Simulation summary

Mn6FeCo5 in Immm, no. 71 was studied in DFT (r2SCAN), where its largest atomic moment equals 3.18 μB, its magnetisation equals 1.89 T and its size of the spin polarisation at Fermi level equals 88 %.
Co5B2P in I4/mcm, no. 140 was studied in r2SCAN+rVV10, where its largest atomic moment equals 1.23 μB, its magnetisation equals 0.90 T, its size of the spin polarisation at Fermi level equals 33 % and its lead of parallel spins over the best other order equals 7 meV per magnetic atom.
VFeAs2 in P21/m was studied in DFT (r2SCAN), where its largest atomic moment equals 2.58 μB, its magnetisation equals 0.00 T, its size of the spin polarisation at Fermi level equals 0.00 % and its lead of parallel spins over the best other order equals -64 meV per magnetic atom.
CeCu2Zn3 in P6/mmm, no. 191 was studied in DFT (r2SCAN), where its largest atomic moment equals 0.89 μB, its magnetisation equals 0.00 T, its size of the spin polarisation at Fermi level equals 0.00 % and its lead of parallel spins over the best other order equals -5 meV per magnetic atom.
Within DFT (r2SCAN), pyrochlore Er2Mn2O7 (remark: 4f moments left out; the magnetic order is undecided) is found to have a largest atomic moment of 2.58 μB, a magnetisation of 0.59 T and a lead of parallel spins over the best other order of 1 meV per magnetic atom. When it is measured, the saturation moment per atom is 1.718 μB (polycrystal, 2 K, magnetisation to 7 T).
Within DFT (r2SCAN), Sc3Mg3In2 in P4/mmm (remark: the magnetic order is undecided) is found to have a largest atomic moment of 0.38 μB, a magnetisation of 0.05 T, a size of the spin polarisation at Fermi level of 13 % and a lead of parallel spins over the best other order of -3 meV per magnetic atom.
Within DFT (r2SCAN), CePdGa6 in P4/mmm, no. 123 (remark: the magnetic order is undecided) is found to have a largest atomic moment of 1.01 μB, a magnetisation of 0.08 T, a size of the spin polarisation at Fermi level of 4 % and a lead of parallel spins over the best other order of 2 meV per magnetic atom. When it is measured, the saturation moment per atom is 0.1375 μB (layered tetragonal, single crystal, in a saturating field, 2 K, SQUID magnetization).
Within r2SCAN+U+rVV10, Mn5SnCl12 in C2/m, no. 12 (remark: the magnetic order is undecided) is found to have a largest atomic moment of 4.52 μB, a magnetisation of 0.14 T and a lead of parallel spins over the best other order of 0.0 meV per magnetic atom.
Within r2SCAN+U, ScCr(BO3)2 in R-3, no. 148 (remark: the magnetic order is undecided) is found to have a largest atomic moment of 2.48 μB, a magnetisation of 0.37 T and a lead of parallel spins over the best other order of 0.0 meV per magnetic atom.
Within DFT (r2SCAN), CoP in Pnma, no. 62 is found to have a largest atomic moment of 0.31 μB, a magnetisation of 0.15 T, a size of the spin polarisation at Fermi level of 53 % and a lead of parallel spins over the best other order of 7 meV per magnetic atom.
Within DFT (r2SCAN), Ti2TaMo2 in I4/mmm, no. 139 (remark: the magnetic order is undecided) is found to have a largest atomic moment of 0.32 μB, a magnetisation of 0.11 T, a size of the spin polarisation at Fermi level of 12 % and a lead of parallel spins over the best other order of 1 meV per magnetic atom.
Within r2SCAN+U, Zn2FeGaTi2(PO4)6 in R3 (remark: the magnetic order is undecided) is found to have a largest atomic moment of 4.01 μB, a magnetisation of 0.14 T and a lead of parallel spins over the best other order of 0.0 meV per magnetic atom.
Within r2SCAN+U, Pb3Fe10SnO20 in C2/m, no. 12 is found to have a largest atomic moment of 3.96 μB, a magnetisation of 0.00 T and a lead of parallel spins over the best other order of -254 meV per magnetic atom.
Re2Fe3Al4 in C2/m, no. 12 was studied in DFT (r2SCAN), where its largest atomic moment equals 2.64 μB, its magnetisation equals 0.26 T, its size of the spin polarisation at Fermi level equals 6 % and its lead of parallel spins over the best other order equals -16 meV per magnetic atom.
Gd11YAl20O48 in F222, no. 22 was studied in DFT (r2SCAN) (remark: the magnetic order is undecided), where its largest atomic moment equals 6.87 μB, its magnetisation equals 0.09 T and its lead of parallel spins over the best other order equals -1 meV per magnetic atom.
Within DFT (r2SCAN), TiNiSi-type MnNiGe (remark: the magnetic order is undecided) is found to have a largest atomic moment of 3.54 μB, a magnetisation of 0.98 T, a size of the spin polarisation at Fermi level of 3 % and a lead of parallel spins over the best other order of 4 meV per magnetic atom.
Within DFT (r2SCAN), YMnIr in P1, no. 1 is found to have a largest atomic moment of 3.61 μB, a magnetisation of 0.01 T, a size of the spin polarisation at Fermi level of 13 % and a lead of parallel spins over the best other order of -127.6 meV per magnetic atom.
Within DFT (r2SCAN), USn2 in Cmmm is found to have a largest atomic moment of 2.56 μB, a magnetisation of 0.00 T, a size of the spin polarisation at Fermi level of 0.00 % and a lead of parallel spins over the best other order of -72 meV per magnetic atom. Measurements on it find an ordered moment of 1.56 μB (for U, 1.5 K, neutron powder diffraction).
V5Se8 in C2/m, no. 12 was studied in DFT (r2SCAN), where its largest atomic moment equals 1.89 μB, its magnetisation equals 0.40 T, its size of the spin polarisation at Fermi level equals 100 % and its lead of parallel spins over the best other order equals 14 meV per magnetic atom.
KSr7Mg16O24 in Cm, no. 8 was studied in PBE0 (remark: the magnetic order is undecided), where its largest atomic moment equals 0.72 μB and its magnetisation equals 0.02 T.
Within DFT (r2SCAN), Y4IrSi3 in Pmm2, no. 25 (remark: the magnetic order is undecided) is found to have a largest atomic moment of 0.07 μB, a magnetisation of 0.03 T, a size of the spin polarisation at Fermi level of 6 % and a lead of parallel spins over the best other order of 3 meV per magnetic atom.
Within DFT (r2SCAN), MnSn2 in I4/mcm, no. 140 is found to have a largest atomic moment of 3.58 μB, a magnetisation of 0.00 T, a size of the spin polarisation at Fermi level of 0.00 % and a lead of parallel spins over the best other order of -78 meV per magnetic atom. When MnSn2 (I4/mcm) is measured, the ordered moment is 2.33 μB (for Mn).
PbTiS2 in R-3m, no. 166 was studied in DFT (r2SCAN) (remark: the magnetic order is undecided), where its largest atomic moment equals 0.40 μB, its magnetisation equals 0.07 T, its size of the spin polarisation at Fermi level equals 35 % and its lead of parallel spins over the best other order equals -1 meV per magnetic atom.
MnTh4O4Se5 in C2/m, no. 12 was studied in DFT (r2SCAN), where its largest atomic moment equals 4.00 μB, its magnetisation equals 0.00 T and its lead of parallel spins over the best other order equals -12 meV per magnetic atom.